Calculated properties

We ran DFT-LDA on a two-dimensional (2D) nanosheet of ZnSnSSe (space group P3m1) (3 ML) and found that its computed smallest valence-to-conduction band gap at the same k-point is 1.035 eV.

When a two-dimensional (2D) nanosheet of ZnSbI (space group Cmcm) (2 ML) is calculated with HSE06+D3, the computed smallest valence-to-conduction band gap at the same k-point is 1.317 eV.

When the (100) facet of NaRbSe (space group P4/nmm) (film thickness 12.0 Å) is calculated with hybrid DFT (HSE06), the computed smallest valence-to-conduction band gap at the same k-point is 2.550 eV.

When the (010) surface of HgZn4S3Se2 (space group Imm2) (7.9 Å film) is calculated with hybrid DFT (HSE06), the computed smallest valence-to-conduction band gap at the same k-point is 2.473 eV.

When the (010) surface of CsRbTlBi (space group Imm2) (12.5 Å film) is calculated with DFT (r2SCAN), the computed smallest valence-to-conduction band gap at the same k-point is 0.349 eV.

We ran SCAN on SnMgO$_{3}$ (space group R3c) and found that its computed smallest valence-to-conduction band gap at the same k-point is 3.275 eV.

Experiment gives bulk In0.8Ga0.2P (alloy, F-43m) a band gap of 1.54 eV (single crystal, 300 K, direct, absorption). When the (100) facet of ordered In$_{0.8}$Ga$_{0.2}$P (space group I$\bar{4}$m2) (film thickness 8.2 Å) is calculated with HSEsol, the computed smallest valence-to-conduction band gap at the same k-point is 1.926 eV.

When the (010) surface of In2Al3P3As2 (space group Cm) (8.1 Å film) is calculated with HISS+SOC, the computed smallest valence-to-conduction band gap at the same k-point is 2.433 eV.

We ran hybrid DFT (HSE06) on the (10$\bar{1}$0) facet of InGeBr$_{3}$ (space group R$\bar{3}$) (film thickness 8.4 Å) and found that its computed smallest valence-to-conduction band gap at the same k-point is 3.035 eV.

When Ag$_{2}$CaSe$_{2}$ (space group P$\bar{3}$m1) is calculated with GW (G0W0 from PBEsol), the computed smallest valence-to-conduction band gap at the same k-point is 1.156 eV.

When the (110) facet of K$_{3}$BP$_{2}$ (space group C2/c) (film thickness 12.3 Å) is calculated with hybrid DFT (HSE06), the computed smallest valence-to-conduction band gap at the same k-point is 2.081 eV.

We ran hybrid DFT (HSE06) on the (100) facet of CdCs$_{2}$GeTe$_{4}$ (space group I$\bar{4}$2m) (film thickness 13.5 Å) and found that its computed smallest valence-to-conduction band gap at the same k-point is 1.906 eV.

We ran hybrid DFT (HSE06) on the (11-20) surface of Cs4ZnAs2 (space group R-3m) (15.4 Å film) and found that its computed smallest valence-to-conduction band gap at the same k-point is 0.964 eV.

Experiment gives bulk BiSrO2Cl (Cmcm) a band gap of 3.5 eV (powder). When the (010) facet of BiSrO$_{2}$Cl (space group P2$_{1}$/m) (film thickness 8.4 Å) is calculated with HSEsol, the computed smallest valence-to-conduction band gap at the same k-point is 4.369 eV.

When the (001) surface of LuBiO4 (space group P2/c) (5.4 Å film) is calculated with DFT (PBEsol), the computed smallest valence-to-conduction band gap at the same k-point is 1.305 eV.

We ran vdW-DF on a two-dimensional (2D) nanosheet of BiSbSeTe$_{2}$ (space group Cm) (2 ML) and found that its computed smallest valence-to-conduction band gap at the same k-point is 0.645 eV.

When the (001) facet of ordered Sn$_{0.5}$Ge$_{0.5}$O$_{2}$ (space group C2/m) (film thickness 7.4 Å) is calculated with DFT (r2SCAN), the computed smallest valence-to-conduction band gap at the same k-point is 3.167 eV.

We ran hybrid DFT (HSE06) on a (101)-oriented film of Ti$_{2}$La$_{3}$N$_{6}$ (approximately 8 Å thick, indexed in the ordered unit cell, with V on the outermost Ti sites) and found that its computed smallest valence-to-conduction band gap at the same k-point is 1.540 eV.

When the (010) facet of TlK$_{2}$Br$_{3}$ (space group Immm) (film thickness 16.3 Å) is calculated with DFT-LDA, the computed smallest valence-to-conduction band gap at the same k-point is 3.581 eV.

When Mg$_{3}$SSe$_{2}$ (space group Immm) is calculated with HSEsol, the computed smallest valence-to-conduction band gap at the same k-point is 2.839 eV.

We ran rev-vdW-DF2 on Mo$_{2}$S$_{2}$SeTe (space group Cm) and found that its computed smallest valence-to-conduction band gap at the same k-point is 1.186 eV.

We ran HISS on the (010) facet of Au$_{2}$RbPSe$_{4}$ (space group I222) (film thickness 8.0 Å) and found that its computed smallest valence-to-conduction band gap at the same k-point is 3.306 eV.

We ran hybrid DFT (HSE06) on the (010) facet of Al$_{3}$Ga$_{2}$P$_{3}$Sb$_{2}$ (space group Imm2) (film thickness 10.1 Å) and found that its computed smallest valence-to-conduction band gap at the same k-point is 1.395 eV.

We ran DFT (r2SCAN) on the (110) surface of Sr2MgBi2 (space group Cmc21) (9.4 Å film) and found that its computed smallest valence-to-conduction band gap at the same k-point is 0.779 eV.